CoZrO3 (R-3) was studied in hybrid DFT (HSE06), where its calculated bandgap energy equals 4.13 eV.
When unstrained Li3N (P6/mmm) is measured, the band gap is 2.2 eV (300 K). lithium nitride (P6/mmm, #191) (ε_biax = -1.2% in the (0001) plane) was studied in TASK, where its calculated bandgap energy equals 1.89 eV.
Experiment gives AgGaS2 (chalcopyrite, I-42d) a band gap of 2.63 eV (direct). AgGaS2 (P-4m2) was studied in r²SCAN0, where its calculated bandgap energy equals 2.86 eV.
C8O4Te2 (Pnnm, #58) (ε_biax = +3% in the (001) plane) was studied in HSE06+D3, where its calculated bandgap energy equals 1.74 eV.
Within DFT-LDA, GaInSe2Te (Cm, #8) is found to have a calculated bandgap energy of 0.00 eV.
Within HISS+SOC, NbSnPtSe6 (R3) is found to have a calculated bandgap energy of 0.00 eV.
As measured, GaTe0.5Se0.5 (alloy, monoclinic, C2/m) has a band gap of 1.8 eV (nanostructure, photoluminescence). Within DFT-LDA, ordered GaTe0.5Se0.5 (P63mc, #186) (ε_biax = +0.8% in the (0001) plane) (remark: doubtful: the k-points may have missed a band edge, or a crossing of bands) is found to have a calculated bandgap energy of 0.38 eV.
Within rev-vdW-DF2, Sb2Se2Te (R3m, #160) is found to have a calculated bandgap energy of 0.31 eV.
TiAs2O6F2 (P-3m1, #164) was studied in rev-vdW-DF2, where its calculated bandgap energy equals 2.32 eV.
Within hybrid DFT (HSE06), Pd4MgO8 (R-3m, #166) (applied [11-20]–[1-100] shear of +1.2%) (remark: doubtful) is found to have a calculated bandgap energy of 1.08 eV.
Within DFT (r2SCAN), IrMoTiO9 (P4mm, #99) is found to have a calculated bandgap energy of 0.00 eV.
Within vdW-DF2, In3Al5As3Sb5 (R3m) (on the lattice of Ga3Al5As3Sb5) is found to have a calculated bandgap energy of 0.00 eV.
AuCaAs (P-6m2, #187) ([1-100] axis strained uniaxially by -2.4%) was studied in hybrid DFT (HSE06), where its calculated bandgap energy equals 0.00 eV.
Within hybrid DFT (HSE06), Ti2Ca2As2OCl2 (I4/mmm, #139) (ε_biax = +1.5% in the (001) plane) is found to have a calculated bandgap energy of 0.00 eV.
TiLiK2Cl6 (P-3m1, #164) was studied in hybrid DFT (HSE06), where its calculated bandgap energy equals 2.54 eV.
Within rSCAN, Mg3S2Te (P63mc, #186) is found to have a calculated bandgap energy of 2.00 eV.